Simulation summary

Compound	Space group	System	Theory	Remark	Result	measured
Ti2Au3Ag	P4mm	on the lattice of Sc2Au3Ag	DFT-PBEsol	-	density of states within about 0.2 eV of the Fermi level 0.661 states/eV per atom; spin polarisation near the Fermi level 37.48 %; largest spin moment on one atom 0.387 μB; Drude plasma energy (mean over directions) 2.365 eV; Drude plasma energy (in the basal plane) 2.628 eV; Drude plasma energy (along c) 1.722 eV	-
GeS2	I-42d, #122	-1.5% biaxial strain in the (001) plane	HISS	-	calculated smallest direct gap 4.550 eV; energy relative to the unstrained cell 0.633 meV/atom; mean in-plane stress, positive in tension -0.286 GPa	-
RhNb5	P2/m, #10	-	HISS	-	calculated band gap 0.00 eV	-
CaSr3Zn2	P4mm	on the lattice of BaSr3Zn2	DFT-HSE06	-	calculated band gap 0.00 eV	-
BaIr2Ru	R3m	-	WC	-	density of states within about 0.2 eV of the Fermi level 1.232 states/eV per atom; mean Fermi velocity 2.634 10⁵ m/s	-
InSbS3	Cmc21, #36	-	rVV10	-	lowest optical phonon at the zone centre (negative if imaginary) 20.96 cm⁻¹	-
AlCd2LiO4	I-42m, #121	-	DFT-PBEsol	-	mean electron effective mass 0.27 electron masses	-
RuWTa2	Fm-3m, #225	-	DFT (LDA)	doubtful	density of states within about 0.2 eV of the Fermi level 0.472 states/eV per atom; mean Fermi velocity 3.330 10⁵ m/s	-
AlMnAgTe3	Cm, #8	-	TM	not the ground state; doubtful	mean electron effective mass 0.66 electron masses	-
GaAgSe2	R-3m, #166	-	DFT (LDA)	-	volume 19.2 Å³ per atom	GaAgSe2 (I-42d): volume = 24.26 Å³/atom (diffraction)
Ni2PtHf	P4/mmm, #123	-	DFT-PBEsol	-	volume 13.6 Å³ per atom	-
AlS	C2/m, #12	-	r2SCAN+D3(BJ)	-	lattice constant a 6.180 Å; lattice constant b 3.569 Å; lattice constant c 7.924 Å; density 2.244 g/cm³; mean distance to the nearest neighbour 2.309 Å; mean distance from S to its 3 nearest neighbours 2.309 Å	-